{"formula": "ordered Ta0.4Nb0.6P", "sg": "No. 12", "xc": "SevenNet-l3i5 (machine-learned potential)", "isotropic shear modulus μ (Hill approximation) [GPa]": 32.75, "Young's modulus (Voigt–Reuss–Hill average) [GPa]": 91.39, "ν_VRH": 0.395, "longitudinal sound velocity v_l (polycrystalline) [km s⁻¹]": 4.831, "transverse wave speed c_T in a polycrystalline solid [km s⁻¹]": 2.011, "elastic-constant Debye temperature T_D [K]": 267.1}
{"formula": "quartz (silicon dioxide)", "sg": "No. 154", "case": "(10-10) plane strained biaxially by -1.2%", "measured": "unstrained SiO2 (P3221): volume = 12.57 Å³/atom (diffraction)", "xc": "PBE", "average volume per atom [A^3/atom]": 13}
{"formula": "magnesium metasilicate (MgSiO3)", "sg": "No. 12", "case": "(100) plane strained biaxially by +1.5%", "xc": "LDA", "longest center-to-vertex distance in the Si coordination polyhedron [Å]": 1.707, "lattice strain Δd/d_0 of the (100) planes [%]": -1.420}
{"formula": "ordered PbHf0.5Zr0.5O3", "sg": "No. 123", "case": "at a pressure of 4 GPa", "xc": "HSE06@PBE", "calculated band gap E_g [eV]": 3.5}
{"formula": "pyrochlore Lu2Ti2O7", "sg": "Fd-3m", "case": "-3% biaxial strain in the (001) plane, other dimensions held", "xc": "HSE06", "calculated minimum vertical band gap [eV]": 3.998}
{"formula": "CsKTeCl6", "sg": "No. 216", "case": "(111) biaxial strain, ε_∥ = +4.5%, ε_⊥ = 0", "xc": "PET-MAD-S 1.6 (machine-learned potential)", "energy relative to the unstrained structure [meV/atom]": 9.392, "mean biaxial stress (tension positive) [GPa]": 0.912}
{"formula": "rocksalt zinc(II) oxide", "sg": "No. 225", "measured": "bulk modulus = 194 GPa (powder, 300 K, high-pressure X-ray diffraction)", "xc": "PBE+D3(BJ)", "bulk modulus B [GPa]": 178}
{"formula": "bcc iron", "measured": "Debye temperature = 460 K (calorimetric, fit at T near theta/2)", "xc": "LDA", "elastic-constant Debye temperature T_D [K]": 555.2}
{"formula": "cubic perovskite PbSnO3", "sg": "Pm-3m", "case": "started as Pm-3m", "xc": "MACE-MPA-0 (machine-learned potential)", "ΔH_f [eV atom⁻¹]": -1.5}
{"formula": "Ba2PbSnO6", "sg": "No. 123", "xc": "PBE", "density of electronic states g(E) within roughly 0.2 eV on either side of the Fermi level [states/eV per atom]": 0.070, "isotropic shear modulus μ (Hill approximation) [GPa]": 72.77, "Young's modulus (Voigt–Reuss–Hill average) [GPa]": 179.3}
{"formula": "Mn2NiGaN", "sg": "No. 123", "case": "shear strain of +5.4% between the [001] and [100] directions", "xc": "r²SCAN", "net magnetization [μ_B/atom]": 1.1}
{"formula": "SnPSe3", "sg": "No. 14", "measured": "volume = 25.25 Å³/atom (diffraction)", "xc": "PET-OMAD-S (machine-learned potential)", "average volume per atom [A^3/atom]": 24}
{"formula": "IrCoNiSi6", "sg": "I4mm", "xc": "r²SCAN", "remark": "doubtful: it includes the strain energy of another functional's geometry", "ΔH_f [eV atom⁻¹]": -0.4}
{"formula": "RuNbN2", "sg": "No. 141", "xc": "PBEsol", "average volume per atom [A^3/atom]": 10}
{"formula": "La2CdGa", "sg": "Amm2", "xc": "PBE", "density of electronic states g(E) within roughly 0.2 eV on either side of the Fermi level [states/eV per atom]": 1.040, "mean carrier speed at the Fermi energy [10⁵ m/s]": 2.463}
{"formula": "HfNbTi2O8", "sg": "Pmmm", "case": "-1% biaxial strain in the (001) plane", "xc": "PBEsol", "average volume per atom [A^3/atom]": 11}